First-principles data

Calculations on Cu₃In₂Pd₂ [C2/m] (at the lattice parameters of Pd₂Au₃In₂) with DFT-PBEsol yield a bulk modulus K of 54 GPa.
Calculations on Mn₂NNiPt [P4/mmm] (pressurized to 10 GPa) with SevenNet-0 (machine-learned potential) yield a bulk modulus K of 178 GPa.
With HSE12s, we obtain for Ir₃Ti₅ [Im3̄m] a bulk modulus K of 225 GPa.
With SevenNet-l3i5+D3(BJ) (machine-learned potential), we obtain for CaO₃Sb [R3̄] a bulk modulus K of 119 GPa.
Calculations on IrLiO₆Sn₂ [R3] with DFT-PBEsol yield a bulk modulus K of 127 GPa.
Calculations on BaGeO₆Os [P3̄1m] with MACE-MPA-0 (machine-learned potential) yield a bulk modulus K of 54 GPa.
With PET-OMAD-S (machine-learned potential), we obtain for Mg3Pb4S3Se4 [R3m] a bulk modulus K of 57 GPa.
Calculations on PdSe₄Sn [C2/m] (input structure in space group P1̄) with r2SCAN+rVV10 yield a bulk modulus K of 44 GPa.
Calculations on Fe7Ni2 [P-3m1] with EAM (force field) yield a bulk modulus K of 160 GPa.
With DFT-r2SCAN, we obtain for PPbPd₅ [P4/mmm] a bulk modulus K of 155 GPa.
With MACE-MPA-0 (machine-learned potential), we obtain for V2Cr3Fe [R-3m] a bulk modulus K of 189 GPa.
Calculations on C₅H₄Cl₂OS₂ [C2/c] with SevenNet-0+D3(BJ) (machine-learned potential) yield a bulk modulus K of 14 GPa.
With PET-OMAD-S (machine-learned potential), we obtain for Na₃Te₄V [I4̄3m] a bulk modulus K of 18 GPa.
Calculations on In₃LiP₂Te₂ [P4̄m2] with DFT-PBEsol yield a bulk modulus K of 41 GPa.
Calculations on F₆SrTi [R3̄m] with DFT-PBEsol yield a bulk modulus K of 63 GPa.
Calculations on FeNi₂Pd₃ [Cmmm] with DFT-PBEsol yield a bulk modulus K of 206 GPa.
With DFT-PBEsol, we obtain for TiRh4Zn2Ge [P4/mmm] a bulk modulus K of 218 GPa.
With SevenNet-l3i5 (machine-learned potential), we obtain for MnRhTe [F4̄3m] a bulk modulus K of 118 GPa.
With DFT-PBEsol, we obtain for Au₃Ga₄PdY₂ [P4̄m2] a bulk modulus K of 114 GPa.
With MACE-MPA-0 (machine-learned potential), we obtain for F₆MgTi [Fm3̄m] a bulk modulus K of 74 GPa.
Calculations on GaAsO3 [R3m] with DFT (LDA) (remark: doubtful: the cell is unstable against strain in DFT) yield a bulk modulus K of 111 GPa.
Calculations on CdGa₄SSb₄ [R3m] with MACE-MPA-0 (machine-learned potential) yield a bulk modulus K of 48 GPa.
Calculations on Al₅MnOs₆ [Cmmm] with MACE-MPA-0 (machine-learned potential) yield a bulk modulus K of 274 GPa.
Calculations on RhZn₇ [Fm3̄m] (at the lattice parameters of RhPd₇) with SG4 yield a bulk modulus K of 93 GPa.
Calculations on CoFePd [Imm2] with MACE-MPA-0 (machine-learned potential) yield a bulk modulus K of 158 GPa.
With PET-OMat-S (machine-learned potential), we obtain for CrTi5ZrN7 [R3m] a bulk modulus K of 258 GPa.
Calculations on Ti2Nb4Ni9 [P-1] with DFT-PBEsol yield a bulk modulus K of 200 GPa.
Calculations on antifluorite Li₂S with MACE-MPA-0 (machine-learned potential) yield a bulk modulus K of 38 GPa. In the lab, Li2S (Fm-3m) shows a bulk modulus of 41 GPa.
Calculations on I₅In₄Tl [R3̄m] with WC yield a bulk modulus K of 22 GPa.
Calculations on Bi2Sb4O8BrCl [I4/mmm] with DFT-r2SCAN yield a bulk modulus K of 76 GPa.
Calculations on AsB₃GaN₃ [P3m1] with DFT-PBEsol yield a bulk modulus K of 216 GPa.
Calculations on AlLiS₂ [I4̄2d] with vdW-DF3-opt1 yield a bulk modulus K of 49 GPa.